Simulation summary

rubidium gadolinium scandium oxide (Rb2GdScO4) in Pnnm, No. 58 / an estimate of Ce³⁺'s light (r2SCAN+U ΔSCF and a learned potential's force constants, scaled to measurement) / estimated energy of Ce³⁺'s 5d-4f emission: 1.75 eV
rubidium gadolinium scandium oxide (Rb5Gd2Sc3O10) in P2/c, No. 13 / an estimate of Ce³⁺'s light (r2SCAN+U ΔSCF and a learned potential's force constants, scaled to measurement) / estimated energy of Ce³⁺'s 5d-4f emission: 1.57 eV
Gd3O(CO3)3(OH) in R32 / an estimate of Ce³⁺'s light (PBEsol ΔSCF and a learned potential's force constants, scaled to measurement) (remark: in a strongly distorted host) / estimated energy of Ce³⁺'s 5d-4f emission: 3.19 eV
CaLaAlSiN4 in P2_1, No. 4 / an estimate of Ce³⁺'s light (PBEsol ΔSCF and a learned potential's force constants, scaled to measurement) / estimated energy of Ce³⁺'s 5d-4f emission: 2.11 eV